Calculated properties

crystal & space group & case & functional & remark & result & lab value \\
\hline
CsLuTi2O6 & Amm2 & at 1.5 GPa & GGA-PBEsol & - & hole effective mass (harmonic mean over directions) 1.452 mₑ & - \\
GePdPt & Amm2, orthorhombic & - & GGA-PBEsol & - & DOS near E$_{F}$ (about ±0.2 eV) 0.241 states/eV per atom & - \\
CoNi & P4/mmm, tetragonal & (001)-plane biaxial strain: +1.5%, cell clamped out of plane & GGA-PBEsol & - & calculated band gap 0.00 eV & - \\
CNb$_{4}$Ni$_{2}$ & Fd-3m, cubic & - & GGA-PBE & - & max. atomic spin moment m$_{s}$ 0.000 μB & - \\
NiSi & Pmmn, orthorhombic & uniaxial strain ε = +2.4% along [010] & DFT-LDA & - & DOS near E$_{F}$ (about ±0.2 eV) 0.269 states/eV per atom; average Fermi velocity 5.704 10⁵ m/s & - \\
In2GaAlSb4 & R3m, rhombohedral & +3% biaxial strain parallel to (0001) & GGA-PBEsol & - & out-of-plane strain ε$_{⊥}$ for the (0001) orientation -1.750 % & - \\
Co$_{8}$Nb$_{3}$Ti & P-4m2, tetragonal & (001) plane strained biaxially by -0.5% & MACE-MPA-0 (machine-learned potential) & - & mean atomic volume 12.7 Å³/atom & - \\
ordered Sn$_{0.5}$Ge$_{0.5}$O$_{2}$ & P-42$_{1}$m, tetragonal & - & AM05 & - & formation enthalpy -1.59 eV atom⁻¹ & - \\
antifluorite Ag2Te & Fm-3m & - & PET-MAD-S 1.6 (machine-learned potential) & - & mean atomic volume 25.2 Å³/atom & Ag2Te (P21/c): volume = 22.56 Å³/atom (297 K, diffraction) \\
ordered InP$_{0.75}$Sb$_{0.25}$ & Amm2, orthorhombic & - & PET-MAD-S 1.6+D3(BJ) (machine-learned potential) & without LO-TO splitting & highest phonon wavenumber at q = 0 (without LO–TO splitting) 313 cm⁻¹ & - \\
In3GaN3As & P3m1 & - & r²SCAN & doubtful: the cell is unstable against strain in DFT & incompressibility 109 GPa & - \\
WMoS4 & - & sheet & GGA-PBEsol & - & valence band maximum below the vacuum level 5.82 eV & - \\
ordered AlTe$_{0.5}$Se$_{0.5}$ & P4/mmm, tetragonal & - & GGA-PBEsol & - & mean atomic volume 20.2 Å³/atom & - \\
B$_{2}$S$_{6}$ScY & R-3, rhombohedral & - & PET-OMat-S+D3(BJ) (machine-learned potential) & - & formation enthalpy -1.24 eV atom⁻¹ & - \\
cubic O$_{3}$SrTi & - & (001) plane strained biaxially by +2% & GGA-PBEsol & - & calculated smallest direct gap 2.080 eV & unstrained O3SrTi (cubic perovskite, Pm-3m): smallest direct gap = 3.75 eV \\
PbBi2Te4 & I-4m2 & - & GGA-PBE & - & formation enthalpy -0.13 eV atom⁻¹ & PbBi2Te4 (R-3m): formation enthalpy = -168.5 kJ/mol (298 K) \\
SiTi & Cmmm, orthorhombic & (010) plane strained biaxially by +1% & MACE-MPA-0 (machine-learned potential) & without LO-TO splitting & highest phonon wavenumber at q = 0 (without LO–TO splitting) 362 cm⁻¹ & - \\
h-BN & P63/mmc & +1.6% uniaxial strain along [1-100], other dimensions held & HSE06@PBE & - & calculated smallest direct gap 4.726 eV & BN (hexagonal layered, P63/mmc): smallest direct gap = 6.36 eV (film, 300 K, photocurrent excitation spectroscopy) \\
LiMgMn$_{3}$O$_{8}$Zn & R3m, rhombohedral & (0001) plane strained biaxially by -0.75% & GGA-PBEsol & - & mean atomic volume 9.7 Å³/atom & - \\
I$_{2}$SSb$_{2}$Se & - & nanosheet & r2SCAN+D3(BJ) & - & conduction band minimum below the vacuum level 4.33 eV & - \\
rock-salt CsI & - & (001) plane strained biaxially by -1.5% & PBE+D3(BJ)+SOC & - & frequency of the lowest Γ-point optical mode (negative values denote imaginary frequencies) 62.06 cm⁻¹ & - \\
CrN$_{2}$Nb & R-3m, rhombohedral & - & GGA-PBEsol & - & DOS near E$_{F}$ (about ±0.2 eV) 0.511 states/eV per atom; average Fermi velocity 4.883 10⁵ m/s; near-E$_{F}$ spin polarization 5.00 %; max. atomic spin moment m$_{s}$ 1.784 μB & - \\
CrLa$_{2}$O$_{6}$V & P4/mmm, tetragonal & - & r²SCAN & doubtful: it includes the strain energy of another functional's geometry & formation enthalpy -3.20 eV atom⁻¹ & - \\
CuMg$_{4}$O$_{5}$ & I4/m, tetragonal & - & GGA-PBE & doubtful & near-E$_{F}$ spin polarization -92.92 % & - \\